First-principles data

1. PtSn<sub>2</sub>HfS<sub>8</sub> (No. 12), +3% isotropic strain within the (100) plane: BEEF-vdW mean atomic volume 24 Å^3/atom
2. NiNbGe (No. 216), with the lattice vectors of NbNiSn: TM mean density of states in a window of roughly ±0.2 eV centred on E<sub>F</sub> 1.101 states/eV per atom, average Fermi velocity 2.604 10⁵ m/s, largest single-site spin moment (m<sub>max</sub>) 0.000 μB
3. AlRh<sub>3</sub> (No. 139), with the lattice vectors of Ag<sub>3</sub>Al: DFT (PBEsol) intrinsic resistivity at 300 K 147 uOhm cm
4. Hf2FeCoAl8 (I4/mmm): MS0 mean density of states in a window of roughly ±0.4 eV centred on E<sub>F</sub> 0.337 states/eV per atom, spin polarization P close to the Fermi level 9.80 %, largest single-site spin moment (m<sub>max</sub>) 1.120 μB
5. Mg<sub>2</sub>SeTe (No. 123): DFT (PBEsol) (remark: doubtful) hole conductivity effective mass (directional harmonic mean) 0.315 m_e
6. MgPbSn2Te4 (P2/m, No. 10), under biaxial strain of +1.5% in the (001) plane: HSE06 hybrid DFT mean atomic volume 32 Å^3/atom
7. AlCu<sub>2</sub>Ti (No. 99): MACE-MPA-0 (machine-learned potential) isotropic shear modulus μ (Hill approximation) 51.41 GPa, Hill-averaged Young's modulus 135.9 GPa, elastic constant C<sub>11</sub> 157.3 GPa, elastic constant C<sub>12</sub> 106.0 GPa, elastic constant C<sub>13</sub> 115.0 GPa, elastic constant C<sub>33</sub> 156.5 GPa
8. ε1-Cu<sub>3</sub>Ge (No. 59), -1% [001] uniaxial strain: MACE-MPA-0 (machine-learned potential) (remark: without LO-TO splitting) highest optical phonon frequency at Γ 209 cm⁻¹
9. Hf2B3C (Imm2), on the lattice of Y2B3C: DFT (PBEsol) (remark: without LO-TO splitting) highest optical phonon frequency at Γ 748 cm⁻¹
10. AlRh<sub>2</sub>Cd (No. 225): HSE06 hybrid DFT calculated band gap 0.0 eV
11. Hg<sub>2</sub>CdTe<sub>2</sub>Se (No. 36): r2SCAN meta-GGA formation energy from the elements -0.4 eV/atom
12. Ca<sub>2</sub>SeH<sub>2</sub> (No. 164): MACE-MPA-0 (machine-learned potential) bulk modulus B 46 GPa
13. PbSr<sub>2</sub>O<sub>4</sub> (No. 139), with the lattice vectors of Sr<sub>2</sub>GeO<sub>4</sub>: r2SCAN meta-GGA average nearest-neighbor distance ⟨d<sub>NN</sub>⟩ 2.065 Å, average distance from the Pb site to its 6 nearest neighbors 1.986 Å
14. LaSbO<sub>4</sub> (No. 15): MACE-MPA-0+D3(BJ) (machine-learned potential) lowest zone-centre optic mode frequency (negative when imaginary) 92.99 cm⁻¹
15. SnHgCu<sub>2</sub>S<sub>4</sub> (No. 121): mBEEF (remark: doubtful: the gap is so narrow that the bands may be crossed or inverted) calculated minimum direct band gap 0.039 eV [lab value: band gap = 0.9 eV (powder, diffuse reflectance)]
16. HfPd2Al (I4/mmm): DFT-LDA mean density of states in a window of roughly ±0.4 eV centred on E<sub>F</sub> 0.544 states/eV per atom
17. Ru<sub>3</sub>WMo<sub>4</sub> (No. 139), with the lattice vectors of Ta<sub>4</sub>WRu<sub>3</sub>: LDA+SOC mean density of states in a window of roughly ±0.2 eV centred on E<sub>F</sub> 1.407 states/eV per atom
18. PtVS<sub>3</sub>Te (No. 156): r²SCAN+rVV10 (remark: without LO-TO splitting) highest optical phonon frequency at Γ 345 cm⁻¹
19. LaYCo (Immm): DFT (PBEsol) (remark: without LO-TO splitting) highest optical phonon frequency at Γ 187 cm⁻¹
20. BeHg3TeS3 (R3m), -0.8% uniaxial strain along [1-100]: r2SCAN meta-GGA mean atomic volume 25 Å^3/atom
21. AcCsSe<sub>2</sub> (No. 194): r2SCAN meta-GGA formation energy from the elements -2.1 eV/atom
22. Ga4AlN2As3 (R3m): DFT (PBEsol) (remark: without LO-TO splitting) highest optical phonon frequency at Γ 586 cm⁻¹
23. Sc2Ti2O7 (C2/m): r2SCAN meta-GGA mean separation ⟨d⟩ between scandium and its 6 closest neighbors 2.127 Å
24. Ag<sub>6</sub>SrF<sub>8</sub> (No. 148), +3% axial strain along [1-100] at fixed cross-section: PET-MAD-S 1.6 (machine-learned potential) total energy per atom referenced to zero strain 2.826 meV/atom, σ (uniaxial, tension positive) 1.862 GPa